Computed values

Compound; Symmetry; System; observed; Functional; Remark; Volume [Å3/atom]
C; Fmmm; -1% uniaxial strain along [100]; unstrained C (Fmmm): volume = 8.74 Å³/atom (diffraction); LDA; -; 8.3
Ru2IrNi; P2/m; under 5 GPa pressure; -; LDA; -; 12.5
Lu2ScIn9; P-3m1; -; -; PBE; -; 24.2
Ta5N6; P63/mcm; +0.5% uniaxial strain along [11-20]; unstrained Ta5N6 (P63/mcm): volume = 10.92 Å³/atom (diffraction); PET-OMAD-S (machine-learned potential); -; 10.9
Pt3Zn3Sn2; Pmm2; (010) plane strained biaxially by +1%; -; PBEsol; -; 17.0
ordered Sn0.2Si0.8C; P3m1; -; -; GFN1-xTB (tight binding); -; 11.7
Pb3ZrTi2O9; Cmmm; under 2.5 GPa pressure; -; MACE-MPA-0 (machine-learned potential); -; 13.2
karrooite (MgTi2O5); Cmcm; -2% biaxial strain in the (100) plane; unstrained MgTi2O5 (Cmcm): volume = 11.37 Å³/atom (diffraction); GFN1-xTB (tight binding); -; 9.7
LaNbO4; P2/c; -; LaNbO4 (C2/c): volume = 13.85 Å³/atom (diffraction); AM05; -; 13.6
ordered NaMg0.5Zn0.5As; P-4m2; (001) plane strained biaxially by +2%; -; PET-MAD-S 1.6 (machine-learned potential); -; 21.8
MgPbS2; P-4m2; -; -; TPSS; -; 29.1
Ni7Ru; Im-3m; -; -; LDA; doubtful; 10.5